Simulation summary

Crystal	Space group	Functional	Result	experiment
LiAlO2	R3m, #160	PBE	lowest optical phonon frequency at Γ (imaginary shown as negative) 150.7 cm-1; mean high-frequency relative permittivity 2.985; zero-frequency electronic refractive index (directional average) 1.728; double refraction (n_e − n_o) -0.064	LiAlO2 (orthorhombic, Pna21): refractive index = 1.615 (at 589 nm, greatest principal value)
cubic GeTe	Fm-3m	LDA	Poisson's ratio (Voigt–Reuss–Hill average) 0.171; polycrystalline P-wave velocity 4.348 km/s; aggregate shear-wave velocity V_S 2.738 km/s; Debye characteristic temperature from elastic data 304.7 K	GeTe (R3m): Poisson's ratio = 0.27 (resonant ultrasound spectroscopy at room temperature), transverse speed of sound = 1.8 km/s (polycrystal, resonant ultrasound spectroscopy), Debye temperature = 166 K (calorimetric, low-temperature limit); GeTe (rhombohedral, R3m): longitudinal speed of sound = 3.384 km/s (ceramic, 300 K, ultrasonic flaw detector)